DFT results

B2AsN [P-4m2] by GFN1-xTB (tight binding) -> lowest Γ-point phonon frequency excluding acoustic modes (imaginary reported as negative) 310.7 cm^-1
Mo2S2SeTe [P3m1], +2% uniaxial strain along [0001] by PBE+D3(BJ) -> lowest Γ-point phonon frequency excluding acoustic modes (imaginary reported as negative) 28.89 cm^-1
zinc-blende CdTe [F-43m], +0.75% biaxial strain in the (001) plane by DFT-PBEsol -> lowest Γ-point phonon frequency excluding acoustic modes (imaginary reported as negative) 140.6 cm^-1
K2CuBiBr6 [Fm-3m], at 4 GPa by DFT-PBE -> lowest Γ-point phonon frequency excluding acoustic modes (imaginary reported as negative) -52.18 cm^-1
AgAsS2 [R-3m] by MACE-MPA-0 (machine-learned potential) -> lowest Γ-point phonon frequency excluding acoustic modes (imaginary reported as negative) -68.82 cm^-1
L12 Fe3Pt [Pm-3m], +1% biaxial strain in the (001) plane by DFT-PBE -> lowest Γ-point phonon frequency excluding acoustic modes (imaginary reported as negative) 125.4 cm^-1
diamond (C), +2.4% biaxial strain in the (001) plane by DFT-PBE -> lowest Γ-point phonon frequency excluding acoustic modes (imaginary reported as negative) 1246 cm^-1
CdCuO2 [P3m1] by PET-OMat-S (machine-learned potential) -> lowest Γ-point phonon frequency excluding acoustic modes (imaginary reported as negative) -110.6 cm^-1
silver sodium oxide (AgNaO) [P4/mmm], at 2.5 GPa by DFT-PBEsol -> lowest Γ-point phonon frequency excluding acoustic modes (imaginary reported as negative) 67.16 cm^-1
ZnO [F-43m], +1% biaxial strain in the (111) plane by RPBE -> lowest Γ-point phonon frequency excluding acoustic modes (imaginary reported as negative) 332.2 cm^-1
CdZnSSe [P3m1], -0.5% biaxial strain in the (0001) plane by DFT-PBE -> lowest Γ-point phonon frequency excluding acoustic modes (imaginary reported as negative) 45.41 cm^-1
half-Heusler HfNiSn by PET-OMat-S (machine-learned potential) -> lowest Γ-point phonon frequency excluding acoustic modes (imaginary reported as negative) 167.3 cm^-1
cadmium mercury beryllium sulfide (CdHgBe2S4) [P3m1], +1.5% uniaxial strain along [0001] by DFT-PBEsol -> lowest Γ-point phonon frequency excluding acoustic modes (imaginary reported as negative) 25.89 cm^-1
HgMg3S2Se2 [P3m1] by DFT-PBEsol -> lowest Γ-point phonon frequency excluding acoustic modes (imaginary reported as negative) 28.28 cm^-1
ordered Mg0.5Zn0.5Cl2 [C2/m], -0.8% biaxial strain in the (100) plane by MACE-MPA-0+D3(BJ) (machine-learned potential) -> lowest Γ-point phonon frequency excluding acoustic modes (imaginary reported as negative) 90.90 cm^-1
hexagonal Li3P [P63/mmc], +1% biaxial strain in the (0001) plane by DFT-PBEsol -> lowest Γ-point phonon frequency excluding acoustic modes (imaginary reported as negative) 124.8 cm^-1
yttrium aluminum nitride (YAlN2) [R-3m] by DFT-PBEsol -> lowest Γ-point phonon frequency excluding acoustic modes (imaginary reported as negative) 168.2 cm^-1
ScInBN3 [P3m1] by DFT-PBEsol -> lowest Γ-point phonon frequency excluding acoustic modes (imaginary reported as negative) -528.2 cm^-1, ⟨ε∞⟩ 11.25, static refractive index n(0) averaged over directions 3.354
NaBi intermetallic [P4/mmm] by revPBE -> lowest Γ-point phonon frequency excluding acoustic modes (imaginary reported as negative) 94.49 cm^-1
lanthanum lutetium aluminum oxide (LaLu2AlO6) [P3m1] by MACE-MPA-0 (machine-learned potential) -> lowest Γ-point phonon frequency excluding acoustic modes (imaginary reported as negative) -104.8 cm^-1
CaCN2 [R-3m], +1% biaxial strain in the (0001) plane by DFT-PBEsol -> lowest Γ-point phonon frequency excluding acoustic modes (imaginary reported as negative) 245.1 cm^-1, ⟨ε∞⟩ 3.417, static refractive index n(0) averaged over directions 1.848
Ag3Cu3Sn2 intermetallic [Pmm2] by MACE-MPA-0 (machine-learned potential) -> lowest Γ-point phonon frequency excluding acoustic modes (imaginary reported as negative) 38.65 cm^-1
hafnium zirconium titanium oxide (HfZr2TiO8) [P-42m] by DFT-PBE -> lowest Γ-point phonon frequency excluding acoustic modes (imaginary reported as negative) 105.2 cm^-1, ⟨ε∞⟩ 5.693
FeCoB2 [I-4m2] by PET-OMat-S (machine-learned potential) -> lowest Γ-point phonon frequency excluding acoustic modes (imaginary reported as negative) 183.2 cm^-1
otavite (CdCO3) [R-3c] by DFT-PBE -> lowest Γ-point phonon frequency excluding acoustic modes (imaginary reported as negative) 93.44 cm^-1, ⟨ε∞⟩ 3.322, static refractive index n(0) averaged over directions 1.823, signed birefringence (nε − nω) -0.254 [observed: refractive index = 1.605 (at 589 nm, along c, tabulated mineral optical data)]
molybdenum sulfide (MoS2), two-dimensional crystal, +2.4% biaxial strain in its plane by MACE-MPA-0 (machine-learned potential) -> lowest Γ-point phonon frequency excluding acoustic modes (imaginary reported as negative) 239.8 cm^-1
ordered Sn0.1Si0.4Ge0.5 [Cm] by GFN1-xTB (tight binding) -> lowest Γ-point phonon frequency excluding acoustic modes (imaginary reported as negative) 46.01 cm^-1
Ge2ZrSnO6 [P4/mmm] by SevenNet-l3i5 (machine-learned potential) -> lowest Γ-point phonon frequency excluding acoustic modes (imaginary reported as negative) -294.4 cm^-1
GaAlNP [P3m1] by PET-OMat-S (machine-learned potential) -> lowest Γ-point phonon frequency excluding acoustic modes (imaginary reported as negative) 108.7 cm^-1
Ga3PSb2 [Imm2] by MACE-MPA-0 (machine-learned potential) -> lowest Γ-point phonon frequency excluding acoustic modes (imaginary reported as negative) 60.03 cm^-1
tetragonal BaTiO3, -1.5% biaxial strain in the (001) plane by rigid-ion Morse (force field) (remark: doubtful) -> lowest Γ-point phonon frequency excluding acoustic modes (imaginary reported as negative) 194.4 cm^-1
CdZnTe2 [P3m1] by CHGNet 0.3.0 (machine-learned potential) -> lowest Γ-point phonon frequency excluding acoustic modes (imaginary reported as negative) 17.01 cm^-1